Computed values

Compound & Space group & Case & Theory & Remark & Result & experiment \\
\hline
BeCd2HgSe4 & Pmm2 & - & DFT-r2SCAN & - & atomic volume 25.6 Å^3/atom & - \\
Al5P3Sb2 & R3m & - & DFT-HSE06 & - & calculated electronic band gap 0.77 eV & - \\
Mo2W7 & P-3m1 & - & LAK & - & DOS near EF (about ±0.2 eV) 0.349 states/eV per atom & - \\
Na2SnTeO6 & R-3 & - & CAM-B3LYP+SOC & - & lowest ω_opt(Γ) (< 0 if imaginary) 64.58 1/cm & - \\
LiLu2NbO6 & R3 & on the lattice of LiLa2NbO6 & DFT-PBEsol & - & mean distance to the closest neighbouring atom 2.060 Å; mean Lu-site bond distance (CN = 3) 2.211 Å & - \\
LuBiO3 & R3c & - & DFT-PBEsol & - & relative permittivity εr (electronic contribution, averaged over directions) 5.716; directionally averaged long-wavelength refractive index 2.391; birefringence Δn (ne − no) -0.047 & - \\
In3Al2N3P2 & R3m & on the lattice of Ga3Al2N3P2 & DFT-r2SCAN & - & DOS near EF (about ±0.2 eV) 0.074 states/eV per atom & - \\
gamma TiAl & - & +1.2% shear strain between [001] and [110] & PET-OMAD-S (machine-learned potential) & without LO-TO splitting & maximum zone-center phonon frequency (no LO-TO splitting) 307 1/cm & - \\
Cu4Al3GaGe4 & I4mm & - & DFT-PBEsol & - & ΔHf -0.02 eV per atom & - \\
InGa3N4 & Amm2 & - & DFT-r2SCAN & - & atomic volume 12.4 Å^3/atom & - \\
AlBNP & Pmm2 & - & DFT-HSE06 & without LO-TO splitting & maximum zone-center phonon frequency (no LO-TO splitting) 838 1/cm & - \\
Y2ScAg3 & P4/mmm & - & BEEF-vdW & - & ΔHf -0.28 eV per atom & - \\
Ni7Cu & Fm-3m & - & optB88-vdW & - & atomic volume 10.9 Å^3/atom & - \\
Ca6Al3GaAs8 & P1 & - & DFT-r2SCAN & - & avg. distance from Ga to its 4 NNs 2.485 Å & - \\
1T-VSe2 & - & +0.8% biaxial strain in the (0001) plane & HSE06+D3(BJ) & - & atomic volume 19.2 Å^3/atom & - \\
Sr3CoO6 & C2/m & - & DFT-PBEsol & without LO-TO splitting & maximum zone-center phonon frequency (no LO-TO splitting) 669 1/cm & - \\
Hf2GaGe3 & R-3m & - & DFT-PBEsol & - & DOS near EF (about ±0.2 eV) 0.620 states/eV per atom; intraband plasma frequency ωp (isotropic average) 4.865 eV; free-carrier plasma energy in the ab plane 5.177 eV; ωp ∥ c 4.172 eV; ρ × λ (directional average) 11.49 10⁻¹⁶ Ω m²; in-plane ρλ product 10.33 10⁻¹⁶ Ω m² & - \\
VTe2 & P-3m1 & - & r²SCAN+D3(BJ) & - & atomic volume 25.6 Å^3/atom & VTe2 (C2/m): volume 24.47 Å³/atom (diffraction) \\
NaAlSbH & P63mc & - & DFT-PBEsol & - & ΔHf -0.26 eV per atom & - \\
NiAuCu2 & R3m & - & HISS & - & calculated electronic band gap 0.00 eV & - \\
Y2Cu2GeSn & P3m1 & - & DFT-r2SCAN & doubtful & intraband plasma frequency ωp (isotropic average) 1.863 eV; ωp ∥ c 1.105 eV; ρλ figure of merit for c-axis transport 168.0 10⁻¹⁶ Ω m² & - \\
ZrTa2C & Cmmm & +2% biaxial strain in the (001) plane & PET-OMat-S (machine-learned potential) & - & strain energy Es 16.18 meV per atom; mean in-plane stress (negative in compression) 7.641 GPa & - \\
Hf5Mo & Cmmm & on the lattice of Ta5Mo & DFT-PBEsol & without LO-TO splitting & maximum zone-center phonon frequency (no LO-TO splitting) 209 1/cm & - \\
BaAl2S4 & I422 & - & DFT-PBEsol & - & static relative permittivity 8.7 & - \\